First-principles data

Task: estimate the HSE06+D3(BJ) result for monoclinic BiSeCl (space group P21/m).
Answer: calculated VBM–CBM gap 1.69 eV

Q: What does r2SCAN give for hexagonal W2AlC (space group P63/mmc) (shear strain of +2.25% between the [11-20] and [0001] directions)?
A: The mean nearest-neighbour (NN) spacing is 2.272 Å, the min. Al–1NN distance is 2.741 Å and the longest Al bond length in the first coordination shell is 2.983 Å.

Q: What does PET-OMat-S (machine-learned potential) give for orthorhombic FePdNi3 (space group Cmcm)?
A: The ΔE_f is -0.05 eV per atom.

When Bi2Te3 (R-3m) is measured, the hole mass is 0.21 m_e (300 K).
Task: estimate the r2SCAN result for monoclinic Bi2Te3 (space group P21/m) (remark: doubtful).
Answer: orientationally averaged effective hole mass (harmonic average) 0.568 m0

Q: What does HSE06 give for delta-Al3Ni2?
A: The electronic density of states near the Fermi level (within about 0.2 eV) is 0.203 states/eV per atom.

Q: What does HSE06 give for RbAuC2 (space group P4/mmm)?
A: The ΔE_f is 0.15 eV per atom.

Task: estimate the TPSS result for LaCuGa3 (space group I4mm) (+2% uniaxial strain along [110]).
Answer: electronic density of states near the Fermi level (within about 0.2 eV) 0.345 states/eV per atom

Task: estimate the PBEsol result for orthorhombic V4O9 (space group Pnma).
Answer: electronic density of states near the Fermi level (within about 0.4 eV) 0.322 states/eV per atom, spin polarization near E_F 50.44 % and largest on-site spin moment 0.765 μB

Q: What does PBEsol give for monoclinic Cs4MgCdSn2 (space group C2/m) (remark: doubtful: the gap is so narrow that the bands may be inverted)?
A: The orientationally averaged effective hole mass (harmonic average) is 0.546 m0.

In experiments on unstrained Mg3P2O8 (P21/c), the volume is 12.24 Å³/atom (296 K, diffraction).
Task: estimate the PET-MAD-S 1.6 (machine-learned potential) result for Mg3P2O8 (space group Cmce) (+1% biaxial strain in the (001) plane).
Answer: atomic volume 10.0 Å³ per atom

Task: estimate the HISS result for monoclinic Sc2Mg3Ge (space group Pm) (in the unit cell of Sc2Pb3Ge).
Answer: calculated VBM–CBM gap 0.00 eV

Task: estimate the LDA result for trigonal Ca2TeF2 (space group P-3m1).
Answer: compression modulus 61 GPa

Experiment gives C2H8ClN5O (P-1) a volume of 9.67 Å³/atom (120 K, diffraction).
Q: What does r²SCAN+rVV10 give for triclinic C2H8ClN5O (space group P-1)?
A: The atomic volume is 9.2 Å³ per atom.

As measured, WB (I41/amd) has a Debye temperature of 391 K (calorimetric, low-temperature specific heat).
Q: What does HSE06 give for alpha-WB (space group I41/amd)?
A: The stiffness matrix element C33 is 645.1 GPa, the stiffness matrix element C44 is 254.1 GPa, the polycrystalline Poisson's ratio ν (Hill average) is 0.242, the longitudinal wave velocity of the polycrystalline aggregate is 6.579 km s⁻¹, the S-wave velocity of the polycrystalline material is 3.837 km s⁻¹ and the Θ_D (elastic) is 583.0 K.

Q: What does GW (G₀W₀@r²SCAN) give for monoclinic Mg4Se2I3Br (space group Cm)?
A: The calculated VBM–CBM gap is 4.29 eV.

Q: What does HSEsol give for trigonal HfTi2S4Se2 (space group P-3m1) (in the unit cell of HfZr2S4Se2)?
A: The calculated VBM–CBM gap is 0.98 eV.

Q: What does MACE-MPA-0+D3(BJ) (machine-learned potential) give for beta-Ge3N4 (space group P63/m) (+3% biaxial strain in the (11-20) plane)?
A: The atomic volume is 12.8 Å³ per atom.

Task: estimate the PET-OMAD-S (machine-learned potential) result for triclinic Au2InAlSSe3 (space group P1) (remark: without LO-TO splitting).
Answer: highest phonon wavenumber at q = 0 (without LO–TO splitting) 390 cm-1

Q: What does HSE06 give for trigonal Cs2LiVI6 (space group P-3m1) (uniaxially strained by +2% along [0001])?
A: The magnetic moment is 0.20 Bohr magnetons per atom.

Q: What does LDA give for tetragonal SrZrO3 (space group I4/mcm) (remark: doubtful)?
A: The orientationally averaged effective hole mass (harmonic average) is 0.796 m0.

Task: estimate the r²SCAN+rVV10 result for rhombohedral BiSb2Te4 (space group R-3m) (remark: without LO-TO splitting).
Answer: highest phonon wavenumber at q = 0 (without LO–TO splitting) 136 cm-1

Task: estimate the rVV10 result for triclinic C3Se8 (space group P-1).
Answer: compression modulus 18 GPa

Q: What does HSE06+D3 give for triclinic ZrICl (space group P-1)?
A: The calculated VBM–CBM gap is 0.96 eV.

Q: What does PET-MAD-S 1.6+D3(BJ) (machine-learned potential) give for monoclinic AsS2 (space group C2)?
A: The ΔE_f is -0.21 eV per atom.

Task: estimate the MS1 result for tetragonal Ba2InO3Br (space group P4/nmm).
Answer: conduction-band effective mass 0.35 m0

Task: estimate the r²SCAN+D3(BJ) result for C6H5BrN2 (space group P-1) (remark: doubtful).
Answer: conduction-band effective mass 6.83 m0

Experiment gives unstrained TiCo3 (Pm-3m) a volume of 11.80 Å³/atom (diffraction).
Task: estimate the MEAM (force field) result for gamma′-TiCo3 (under biaxial strain of -1.5% in the (110) plane).
Answer: atomic volume 11.5 Å³ per atom

Task: estimate the PBEsol+DMFT result for trigonal Fe2Si (space group P-3m1) (under biaxial strain of -1% in the (0001) plane).
Answer: maximum long-time d-shell magnetic moment in the paramagnetic phase 2.279 μB and maximum instantaneous local moment of a d shell 2.557 μB

Q: What does rev-vdW-DF2 give for orthorhombic Ta3W2Mo3 (space group Pmmm) (under biaxial strain of -1% in the (001) plane)?
A: The atomic volume is 16.2 Å³ per atom.

Q: What does LDA give for tetragonal PtSiGe (space group P42/mmc)?
A: The electronic density of states near the Fermi level (within about 0.4 eV) is 0.357 states/eV per atom.

Q: What does PBEsol give for tetragonal Ti5Cu4Al (space group P4/mmm)?
A: The compression modulus is 134 GPa.

Task: estimate the GFN1-xTB (tight binding) result for TiS (space group P-6m2).
Answer: electronic density of states near the Fermi level (within about 0.2 eV) 2.155 states/eV per atom and average Fermi velocity 0.591 10⁵ m/s